Computed values

GAM predicts that Cd3 Mg3 S4 Se2 in P3m1, No. 156 ((0001) in-plane biaxial strain of +3%) has a volume of 27.4 Å³/atom.
LDA predicts that As2 Ca1 In2 in P63/mmc, No. 194 has a volume of 25.4 Å³/atom.
PBEsol gives Ag4 Au3 In3 Pd2 in P3m1, No. 156 a volume of 17.7 Å³/atom.
r²SCAN predicts that PbSnS3 in Pm-3m (at 12 GPa) has a volume of 21.5 Å³/atom.
SOGGA predicts that mitrofanovite Pt3Te4 in R-3m, No. 166 has a volume of 22.6 Å³/atom. Experiment gives Pt3Te4 (R-3m) a volume of 23.21 Å³/atom (diffraction).
r²SCAN gives Mg4 Ni1 Pt1 S8 in C2/m, No. 12 (+0.8% [100] uniaxial strain) a volume of 19.4 Å³/atom.
r2SCAN0 gives MoGe2 in P6222 a volume of 14.6 Å³/atom. Experimentally, MoGe2 (Pnma) has a volume of 15.65 Å³/atom (diffraction).
HSE06 gives O8 Sr2 Zr3 in C2/m, No. 12 (4 GPa) a volume of 14.8 Å³/atom.
r²SCAN predicts that CrSn3 in I4/mmm has a volume of 23.9 Å³/atom.
PBEsol gives Cu2 Hg1 S1 Se3 Sn1 in Cm, No. 8 (-1.5% [001] uniaxial strain) a volume of 23.2 Å³/atom.
PBEsol predicts that Mg4Pt3In in P4/mmm has a volume of 16.7 Å³/atom.
PET-OMat-S (machine-learned potential) predicts that Mo4 Pd5 Pt3 in C2, No. 5 has a volume of 15.2 Å³/atom.
r²SCAN gives Al5 Cd1 Ir6 in Cmmm, No. 65 a volume of 14.0 Å³/atom.
r²SCAN predicts that LiCa2AgCl6 in R3 (at 2 GPa) has a volume of 23.3 Å³/atom.
rev-vdW-DF2 gives S1 Se1 Tl1 in P21/c, No. 14 (6 GPa) a volume of 23.2 Å³/atom.
N12 predicts that As5 Bi3 Te6 in Pm, No. 6 ((001) in-plane biaxial strain of -1%) has a volume of 29.1 Å³/atom.